Computed values

* monoclinic K2ThCu2S4 (C2/m), at 4.5 gigapascals: HISS volume per atom 21 Å3/atom
* A15 Zr3Sn (Pm-3n): rev-vdW-DF2 volume per atom 22 Å3/atom; vs expt.: volume 22.31 Å³/atom (diffraction)
* chalcostibite CuSbS2: BEEF-vdW volume per atom 22 Å3/atom; vs expt.: volume 20.70 Å³/atom (diffraction)
* LaRh2NiB (P4/mmm): hybrid DFT (HSE06) volume per atom 15 Å3/atom
* orthorhombic Nb4AgPd (Cmmm): MACE-MPA-0 (machine-learned potential) volume per atom 17 Å3/atom
* orthorhombic Ti2NbAl5 (Pmmm): DFT-PBEsol volume per atom 16 Å3/atom
* tetragonal Na2AlGaTe4 (I-42m): DFT-PBEsol volume per atom 28 Å3/atom
* monoclinic Au2HgSiS3Te (Cm): DFT-PBEsol volume per atom 24 Å3/atom
* tetragonal NbCoGa2 (P4/mmm): MACE-MPA-0 (machine-learned potential) volume per atom 14 Å3/atom
* rhombohedral Na3LuBr6 (R3): PBEsol+D3 volume per atom 29 Å3/atom
* rhombohedral V3FeO6 (R3): hybrid DFT (HSE06) volume per atom 10 Å3/atom
* zincblende ZnTe, under uniaxial strain of -1.6% in the [111] direction: PET-MAD-S 1.6 (machine-learned potential) volume per atom 28 Å3/atom; vs expt.: unstrained ZnTe (F-43m): volume 28.22 Å³/atom (diffraction)
* tetragonal Li2InAsS4 (I-42m): OFR2 volume per atom 21 Å3/atom
* rhombohedral KYSTe (R3m): vdW-DF-cx volume per atom 30 Å3/atom
* tetragonal BaSrPdO2Se (I4/mmm): DFT-PBEsol volume per atom 19 Å3/atom
* cubic LaAlF6 (Fm-3m): BEEF-vdW volume per atom 18 Å3/atom
* cubic SnSi (F-43m): LAK volume per atom 28 Å3/atom
* tetragonal Al2CS (P-4m2), at 4.5 gigapascals: PET-OMat-S (machine-learned potential) volume per atom 15 Å3/atom
* CrFe2ZnN (P4/mmm): DFT-PBEsol volume per atom 10 Å3/atom
* tetragonal CsKH2Br4 (I422): r²SCANh volume per atom 32 Å3/atom
* MgCd2HgS4 (Pm), -2.4% uniaxial strain along [001]: PET-MAD-S 1.6 (machine-learned potential) volume per atom 25 Å3/atom
* ScAgCuCd (F-43m): DFT (r2SCAN) volume per atom 18 Å3/atom
* trigonal Ga2BP3 (P3m1): PET-OMAD-S (machine-learned potential) volume per atom 17 Å3/atom
* rhombohedral CdZn6Se7 (R3m): MACE-MPA-0 (machine-learned potential) volume per atom 25 Å3/atom
* hexagonal In2O3 (P63/mmc), at 2 gigapascals: DFT (r2SCAN) volume per atom 13 Å3/atom; vs expt.: In2O3 (R-3c) at ambient pressure: volume 12.61 Å³/atom (diffraction)
* tetragonal NaAlO2 (I-42d): optB88-vdW volume per atom 12 Å3/atom
* trigonal In2ZrF6 (P-3m1), (0001) plane strained biaxially by -3.6%: DFT (LDA) volume per atom 16 Å3/atom
* HfW2N (Cmmm): HSE03 volume per atom 15 Å3/atom
* orthorhombic NbMo (Imma): MACE-MPA-0 (machine-learned potential) volume per atom 17 Å3/atom
* monoclinic MgCd2HgTe4 (Pm): DFT (r2SCAN) volume per atom 35 Å3/atom
* rhombohedral Al2B3N5 (R3m), at 5 gigapascals: LAK volume per atom 8 Å3/atom
* VNi5 (F-43m): r²SCAN+rVV10 volume per atom 11 Å3/atom